[DFT-PBEsol] Au1 Sb1 (space group Fm3̄m): volume per atom = 23 Å^3/atom
[evGW0@r2SCAN] Ag2 Ba1 Ge1 S1 Se3 (space group P1), +2% uniaxial deformation along [100], cell otherwise fixed: theoretical VBM–CBM gap = 1.4 eV
[r2SCAN+D3(BJ)] Au2CdPbS2Se2 (space group Fmm2): D(E) averaged from about 0.2 eV below to about 0.2 eV above EF = 0.356 states/eV per atom
[SCAN+rVV10] α-Sb₂Te₃, under uniaxial strain of +0.8% in the [11̄00] direction: volume per atom = 32 Å^3/atom [measured: unstrained Sb2Te3 (R-3m): volume 31.97 Å³/atom (302 K, diffraction)]
[DFT (r2SCAN)] RuNiAgAl2 (space group I4mm), +0.75% biaxial strain in the (001) plane: room-temperature resistivity = 11 micro-ohm cm
[DFT (r2SCAN)] Au1 Hf1 Li2 (space group F4̄3m): formation energy = -0.2 eV/atom
[DFT-PBEsol] Cu1 Ga1 Ir1 Ti1 (space group F4̄3m): volume per atom = 14 Å^3/atom
[DFT (r2SCAN)] TlSbTeO6 (space group P312), +2% biaxial strain in the (0001) plane (remark: doubtful: two programs disagree under PBEsol): theoretical VBM–CBM gap = 1.8 eV
[DFT-PBEsol] Br4 I2 In1 Na1 Sr2 (space group P1): lowest optical phonon frequency at Γ (imaginary shown as negative) = 29.46 1/cm, ε∞ (isotropic average) = 3.577, polarization-averaged long-wavelength refractive index = 1.891
[hybrid DFT (HSE06)] ordered AlAs₀.₂₅Sb₀.₇₅ (space group R3m): theoretical VBM–CBM gap = 1.1 eV
[hybrid DFT (HSE06)] zincblende GaN (space group F4̄3m): theoretical lowest direct bandgap = 3.004 eV [measured: band gap 3.28 eV (zinc blende, direct)]
[HISS+SOC] C1 Sc1 Y1 (space group P2/m), under uniaxial strain of +2.4% in the [010] direction: theoretical VBM–CBM gap = 0.0 eV